Computed values

compound, symmetry, system, method, remark, result, measured
PtFe, "Pm-3m, no. 221", at the lattice parameters of NiFe, MS2, -, calculated band gap 0.00 eV, "unstrained PtFe (P4/mmm): band gap 0 eV (metallic, no gap)"
Ga3AlAs2Bi2, "Pm, no. 6", "ε_biax = +2% in the (001) plane, all other strains zero", PBE, -, "density of states within about 0.2 eV of the Fermi level 0.093 states/eV per atom; energy relative to the unstrained cell 7.497 meV/atom; mean in-plane stress, positive in tension 2.076 GPa", -
B2 TiRu, Pm-3m, -, MS2, -, energy of formation -0.81 eV/atom, formation enthalpy -154 kJ/mol (by calorimetry)
CoNi3Ge2Si2, "Pm, no. 6", -, rev-vdW-DF2, doubtful: it includes the strain energy of another functional's geometry, energy of formation -0.41 eV/atom, -
β-brass (ZnCu), "Pm-3m, no. 221", -, r2SCAN, -, density of states within about 0.2 eV of the Fermi level 0.235 states/eV per atom; mean Fermi velocity 13.45 10⁵ m/s, -
barium titanium oxide (BaTiO3), "Amm2, no. 38", -, PBEsol, -, calculated band gap 2.33 eV, BaTiO3 (tetragonal perovskite): band gap 3.2 eV (approximate value)
TiTaSiGe, "Pmmm, no. 47", -, PET-OMAD-S (machine-learned potential), -, lowest optical phonon at the zone centre (negative if imaginary) -56.02 cm⁻¹, -
Pd2Ni2SiGe3, Pm, -1% biaxial strain in the (001) plane, PBEsol, -, longest distance from Pd to its first shell of neighbours 2.897 Å; strain normal to the (001) plane 1.151 %, -
ZrSiGe2, "P3m1, no. 156", -, PBEsol, -, density of states within about 0.2 eV of the Fermi level 0.727 states/eV per atom, -
GaB5N3P3, "Amm2, no. 38", -, LDA, -, density of states within about 0.4 eV of the Fermi level 0.290 states/eV per atom, -
TaNbGe4, "P2, no. 3", -, PET-MAD-S 1.6 (machine-learned potential), -, volume 16.0 Å³/atom, -
SbGaPAs, Pmm2, -, PET-OMat-S (machine-learned potential), -, energy of formation 0.11 eV/atom, -